r2SCAN+rVV10 run on alpha-CsCl (Pm-3m) finished: static dielectric constant κ = 6.6; vs experimental value: static permittivity 7.2 (infrared reflectivity oscillator fit)
QSGW with the vertex run on calcite-type GaBO3 (R-3c), on the r2SCAN structure finished: calculated energy gap = 8.09 eV
HSE06 hybrid DFT run on Sr2(VO)3(SeO3)5 (Pnma), based on the r²SCAN + U crystal structure finished: calculated energy gap = 4.00 eV
r2SCAN meta-GGA run on BSb (F-43m) finished: average volume per atom = 18.1 Å³ per atom
HSE06 hybrid DFT run on K2EuSiSe5 (P2_1/c), geometry optimized at the r²SCAN+rVV10 level finished: calculated energy gap = 1.94 eV; vs experimental value: band gap 2.0 eV (monoclinic)
AM05 run on perovskite KMgF3 (remark: the highest polar mode's) finished: transverse optical phonon frequency at the Γ point = 437 cm^-1
r2SCAN+D3 run on cementite (Fe3C) finished: spin contribution to the Fe magnetic moment = 2.43 Bohr magnetons
vdW-DF2 run on hexagonal perovskite Ba5Ta4O15 finished: average volume per atom = 15.4 Å³ per atom; vs experimental value: volume 14.23 Å³/atom (diffraction)